Calculated properties

| Crystal | Symmetry | System | Functional | Remark | Result | experiment |
|---|---|---|---|---|---|---|
| NbPSe | Immm, No. 71 | (1 0 0) face, slab thickness = 6.9 Å | DFT (PBE) | doubtful: it includes the strain energy of another functional's geometry | surface energy per unit area 1.2 J/m^2 | - |
| PbSb₂Te₄ | R-3m, No. 166 | - | r²SCAN+rVV10 | - | lattice parameter along the a axis 4.368 Å; unit cell dimension c 42.39 Å; volumetric mass density 6.837 g cm⁻³; average nearest-neighbour interatomic distance 3.090 Å; average interlayer distance d 14.13 Å | a = 4.35, c = 41.712 Å (X-ray diffraction) |
| N₂SiZn | R3m, No. 160 | (11-20) face, slab thickness = 7.6 Å | PBE+D3(BJ) | doubtful: it includes the strain energy of another functional's geometry | surface energy per unit area 1.5 J/m^2 | - |
| O₆Sr₂TaTi | P4/mmm, No. 123 | bismuth replacing strontium, dopant: Bi, 25% | DFT (PBEsol) | - | DOS within ~0.4 eV of EF 0.344 states/eV per atom | - |
| FePd | P6₃/mmc, No. 194 | (10-10) face, slab thickness = 9.3 Å | MACE-MPA-0 (machine-learned potential) | - | surface energy per unit area 1.5 J/m^2 | - |
| HfO₄W | Cmmm, No. 65 | - | DFT (r2SCAN) | doubtful | DOS within ~0.4 eV of EF 0.587 states/eV per atom | - |
| SeTe₅ | C2, No. 5 | (1 0 0) face, slab thickness = 17.6 Å | r²SCAN+rVV10 | - | CBM depth below vacuum 4.7 eV | - |
| LiAuAsCl | Pmmn | (010) surface, 11.9 Å film | r²SCAN+SOC | - | DOS within ~0.2 eV of EF 0.199 states/eV per atom | - |
| CoCu₄IrMoW | Amm2, No. 38 | - | DFT (r2SCAN) | - | average distance between Cu and its 12 nearest neighbours 2.639 Å | - |
| NaCl-type CHf | - | (1 1 0) face, slab thickness = 6.6 Å | PET-OMat-S (machine-learned potential) | - | surface energy per unit area 3.3 J/m^2 | CHf (phase not stated): mean surface energy = 1.825 J/m² (1773 K, multiphase equilibrium) |
| S | P3₁21, No. 152 | substitutional bromine dopant, (0001)-oriented, in-plane biaxial strain of +1.5%, 1 of 24 sites doped | DFT (PBE) | - | net μ_spin per cell 1 μ_B; largest on-site spin moment 0.234 μ_B | - |
| ordered GaAs₀.₆Sb₀.₄ | C2, No. 5 | (1 0 0) face, slab thickness = 14.1 Å | DFT (PBE) | - | average nearest-neighbour interatomic distance 2.552 Å; film thickness (nucleus to nucleus) 13.35 Å; shortest interatomic distance 2.474 Å | - |
| NTi | Immm, No. 71 | neutral oxygen interstitial defect, 32-atom supercell at +1% equibiaxial strain parallel to (110), N-rich growth conditions | DFT (LDA) | doubtful: it includes the strain energy of another functional's geometry | formation energy E_f 1.4 eV | - |
| monoclinic InSe | C2/m, No. 12 | two-dimensional structure, 1 ML | DFT (LDA) | - | calculated smallest valence-to-conduction band gap at the same k-point 1.969 eV | bulk InSe (rhombohedral, R3m): smallest direct gap = 1.35 eV |
| WGeSi | P4/nmm | As substituting for Si, 1 in 8 | AM05 | - | DOS within ~0.4 eV of EF 0.220 states/eV per atom | - |
| ordered Sn₀.₂₅Si₀.₂₅Ge₀.₅ | P3m1, No. 156 | arsenic replacing germanium (next to 4 Si), site fraction 1/16 | DFT (LDA) | doubtful: the moment doesn't fit the electron count, so bands are partly filled on this k-mesh | net μ_spin per cell 0.646 μ_B; largest on-site spin moment 0.098 μ_B | - |
| Ge₆STe₅ | - | two-dimensional structure | PBE0@PBE | - | ionisation energy 4.9 eV | - |
| Al₃CoIrNi | P4mm, No. 99 | neutral iridium on the cobalt site, 24-atom simulation cell, with respect to the elemental phases | DFT (PBEsol) | - | formation energy E_f -0.6 eV | - |
| BN | - | two-dimensional structure | DFT (PBE) | - | average in-plane Young's modulus Y2D 275.4 N/m | - |
| CrO₄Ti | Cmmm, No. 65 | (1 0 0) face, slab thickness = 12.7 Å | DFT (PBEsol) | - | average nearest-neighbour interatomic distance 1.832 Å; film thickness (nucleus to nucleus) 12.28 Å; shortest interatomic distance 1.746 Å | - |
| face-centered cubic Al | - | - | DFT (PBE) | - | bulk modulus 77 GPa | bulk modulus = 70 GPa (approximate) |
| CaO | I4/mmm, No. 139 | neutral lithium interstitial defect, +3% biaxial strain in the (001) plane, 32-atom supercell | vdW-DF-C09 | doubtful | net μ_spin per cell 0.039 μ_B; largest on-site spin moment 0.003 μ_B | - |
| zinc-blende Sn₀.₅Ge₀.₅ | - | - | DFT (PBE) | - | volume 30 A^3/atom | - |
| ordered Hf₂Si₂PI₀.₅Cl₀.₅ | I4mm, No. 107 | - | DFT (PBE) | doubtful: it includes the strain energy of another functional's geometry | energy of mixing ΔE_mix (reference states: Hf₂Si₂PI and Hf₂Si₂PCl, both in space group P4mm) 25.55 meV/atom | - |
| RbFe2As2 | I4/mmm | (101) surface, 3.6 Å film | SevenNet-0 (machine-learned potential) | - | surface energy per unit area 0.9 J/m^2 | - |
| ordered Ta₀.₅Nb₀.₅MoIr₂Si₂ | Pm, No. 6 | - | SevenNet-l3i5 (machine-learned potential) | - | volume 15 A^3/atom | - |
| TiVFe2 | P4/mmm | under +1% of biaxial strain in the (001) plane | AM05 | - | DOS within ~0.4 eV of EF 0.964 states/eV per atom; spin polarization around the Fermi energy 33.84 %; largest on-site spin moment 0.488 μ_B | - |
| S₄Se₂W₃ | Cm, No. 8 | - | r²SCAN+D3(BJ) | - | mh* (harmonic average over directions) 0.698 m_e | - |
| Ga3AlN4 | Pm | - | PET-OMAD-S (machine-learned potential) | - | bulk modulus 187 GPa | - |
| ordered Ga₀.₈Al₀.₂P₀.₄As₀.₆ | R3m, No. 160 | (11-20) face, slab thickness = 7.8 Å | DFT (PBE) | - | ionisation energy 5.1 eV | - |
| LuO₃Sc | C2/m, No. 12 | (0 0 1) face, slab thickness = 5.9 Å | DFT (PBE) | - | ionisation energy 6.0 eV | - |
| layered hexagonal AlN | - | (11-20) face, slab thickness = 13.2 Å | HSE06@PBE | - | ionisation energy 5.4 eV | AlN (P63mc): ionisation energy = 9.5 eV (air-exposed epitaxial film, unchanged after sputter and anneal, synchrotron ARUPS) |